- CSe2 (carbon diselenide) (#64): rVV10 computed bandgap 1.64 eV
- CdAl2O4 (P-42m): optB88-vdW computed bandgap 2.39 eV
- NiSi2P3 (Imm2): GGA-PBEsol computed bandgap 0.00 eV
- Sc4CAs2 (#139), with the lattice vectors of Sc4CSb2: HSEsol computed bandgap 0.00 eV
- Pt2ZrSe4Te2 (#8): vdW-DF-C09 computed bandgap 0.00 eV
- Mg4Ca3BaP4H4 (#107): HSE06 computed bandgap 1.82 eV
- Tl2WMoO8 (#47): r²SCAN computed bandgap 0.00 eV
- Sn3Ni3In (#8): HSE06 computed bandgap 0.00 eV
- Cd3MnMg4S4Te4 (#8), uniaxially strained by +3% along [010]: TPSSh computed bandgap 2.14 eV
- VZrNbS6 (#156): r2SCAN+rVV10 computed bandgap 0.00 eV
- CuMo5 (#12): HSE06 computed bandgap 0.00 eV
- BaAl2HfO6 (R-3): revTPSS computed bandgap 4.41 eV
- HgCdMg2Se4 (#121): HSEsol computed bandgap 1.91 eV
- ScKS2 (#5), with the lattice vectors of KAlS2: HSE06 computed bandgap 3.21 eV
- chalcopyrite ZnSiP2 (I-42d), -1.6% biaxial strain in the (001) plane: r2SCAN50 (remark: doubtful: the k-points may have missed a band edge, or a crossing of bands) computed bandgap 4.26 eV; vs expt.: unstrained ZnSiP2 (I-42d): band gap = 2.07 eV (experimental pseudodirect gap quoted from Landolt-Börnstein)
- BiF3 (bismuth trifluoride) (#63): evGW@r2SCAN computed bandgap 7.91 eV
- Pt10Mn2AsP (#139), ferromagnetic order: LDA computed bandgap 0.00 eV
- TiLa3O4Cl5 (#62), (100) in-plane biaxial strain of -1%: r²SCAN computed bandgap 3.97 eV
- Cs2HI (#127), (001) in-plane biaxial strain of -0.5%: HSE06@PBE computed bandgap 3.83 eV
- Ca4Sn3O10 (I4/mmm): AM05 computed bandgap 1.92 eV
- Cu7Ag (#187): revTPSS computed bandgap 0.00 eV
- CuEu (#194): HSE06 computed bandgap 0.00 eV
- ScRh4In3 (R-3m), +4.5% shear strain between [1-100] and [0001]: HSE06 computed bandgap 0.00 eV
- Sc4SbTeSeS (#10): LDA computed bandgap 0.00 eV